PBE gives the Te_S defect in BiAgS in Pnma (1 out of 8) a unit cell dimension a of 12.63 Å, a lattice parameter b of 4.431 Å, a unit-cell edge length c of 6.432 Å, a doped-site bond distance d_avg, averaged over the 4 nearest neighbours of 2.814 Å and a volume change per atom of 2.519 %.

PBEsol gives the neutral V_Si defect (site 4 of 7) in ordered Ge0.125Si0.875 in Pm (Ge-rich case, periodic cell with 32 atoms) a defect formation energy of 3.47 eV.

r2SCAN+rVV10 gives the I_Se defect (site 1 of 4) in ordered W0.75Mo0.25Se2 in P-6m2 (1 out of 24) (remark: doubtful: the moment doesn't fit the electron count, so bands are partly filled on this k-mesh) a computed widest DOS gap near the Fermi level EF of 0.387 eV and a computed energy of the lowest unoccupied state relative to the highest occupied state of 0.000 eV.

r²SCAN predicts that the neutral V_N defect (site 2 of 6) in Al5ScN6 in Cm (supercell size: 36 atoms) has a total magnetic moment per cell of 1 Bohr magnetons and a maximum site-projected spin moment of 0.179 Bohr magnetons.

PBEsol+D3(BJ) predicts that a 2D slab of CdI2-type MgBr2 (layer count 1) has an E_f of -1.81 eV/atom.

PBE predicts that YAlO3 in P3m1 has a harmonic average of the effective mass of holes over crystal directions of 1.381 m0.

rev-vdW-DF2 predicts that a 2D slab of GaIn2SeS3 in P3m1 (layer count 1) has an E_f of -0.51 eV/atom.

PBE gives the CdSnPBi (11-20) surface in R3m (6.7 Å slab) a nearest-neighbor distance averaged over all atoms of 2.628 Å, a film thickness t from the outermost nuclear positions of 5.178 Å and a shortest interatomic distance of 2.454 Å.

SevenNet-l3i5 (machine-learned potential) predicts that ordered Sn0.4Ge0.6Se0.4Te0.4S0.2 in Cm (remark: doubtful: the cell and its end members may not have kept one structure) has a mixing enthalpy with respect to Cm Sn2Ge3Se2Te3 and Cm Sn2Ge3Se2S3 of 5.965 meV atom⁻¹.

HSE06 gives ε-FeSi in P2_13 a computed band gap of 1.49 eV. Measurements on it find a band gap of 0.05 eV (B20, at low temperature, approximate).

PBE+D3(BJ) predicts that the neutral Nb_Te defect in WNbSe3Te in P3m1 (supercell size: 24 atoms) has a mean outward relaxation of the nearest neighbours around the defect of -0.075 Å and a max. displacement of host atoms of 0.200 Å.

LDA predicts that the (100) surface of TiAg in P4/nmm (8.5 Å film) has a nearest-neighbor distance averaged over all atoms of 2.696 Å, a film thickness t from the outermost nuclear positions of 7.086 Å and a shortest interatomic distance of 2.612 Å.

LDA gives the As_Se defect in PbSe in Cmcm (1 out of 12) (remark: doubtful: it includes the strain energy of another functional's geometry) a ΔE_sub of 1.78 eV.

LDA gives the rock-salt RbCl (0 0 1) surface (10.0 Å slab) (remark: doubtful: it includes the strain energy of another functional's geometry) a surface energy γ of 0.17 J m⁻².

r²SCAN predicts that the (11-20) surface of IrCu in R-3m (6.7 Å film) has a nearest-neighbor distance averaged over all atoms of 2.551 Å, a film thickness t from the outermost nuclear positions of 5.249 Å and a shortest interatomic distance of 2.539 Å.

PBEsol gives the Cr_W defect in a sheet of ordered Mo0.5W0.5Se2 (12.5% Cr doping) (remark: doubtful) an electron affinity of 3.93 eV.

PBEsol predicts that Sn2ZrPb3O9 in Cm has an E_f of -1.82 eV/atom.

PBE predicts that the Al_Zn defect (site 2 of 2) in Zn2CdSe3 in P3m1 (12.5% Al doping) has a unit cell dimension a of 4.182 Å, a unit-cell edge length c of 10.28 Å, a doped-site bond distance d_avg, averaged over the 4 nearest neighbours of 2.489 Å and a volume change per atom of 1.956 %.

SevenNet-0 (machine-learned potential) gives AlTi4Si3 in Pm a modulus of rigidity (Hill average) of 55.10 GPa, an E_Hill of 144.8 GPa and a Poisson's ratio (Voigt–Reuss–Hill average) of 0.314.

r2SCAN+rVV10 gives SnO in Pmn21 an atomic volume of 19.0 Å³ per atom. When SnO (P4/nmm) is measured, the volume is 17.46 Å³/atom (diffraction).

PBE predicts that PtIrO4 in Cmmm has a density of states within about 0.4 eV of the Fermi energy of 0.563 states/eV per atom, a spin polarisation in the vicinity of the Fermi level of -2.74 % and a maximum site-projected spin moment of 0.093 Bohr magnetons.

SevenNet-0 (machine-learned potential) predicts that SnPb4S2Se3 in R-3m has an atomic volume of 28.4 Å³ per atom.

PBEsol predicts that the pseudobrookite-type Ti3O5 (0 0 1) surface (5.0 Å slab) has a nearest-neighbor distance averaged over all atoms of 1.850 Å, a film thickness t from the outermost nuclear positions of 3.104 Å and a shortest interatomic distance of 1.783 Å.

r²SCAN gives a (100)-oriented slab of WNbGe2Si2 (thickness ≈ 12 Å, indices referred to the ordered cell, Pt substituted for the outermost Ge) a density of states within about 0.2 eV of the Fermi energy of 0.466 states/eV per atom.